Ce2InGe2 (P4/mbm): theory against experiment

Lattice constant a. Calculations give 7.328 Å with DFT (PBEsol). In the lab it is 7.563 Å (diffraction).

Volume. Calculations give 24.52 Å³/atom with MACE-MPA-0 (machine-learned potential), 23.26 Å³/atom with DFT (PBEsol) and 25.1 Å³/atom with DFT (r2SCAN). Experiment gives 25.06 Å³/atom (diffraction).

Lattice constant c. Calculations give 4.33 Å with DFT (PBEsol). In the lab it is 4.381 Å (diffraction).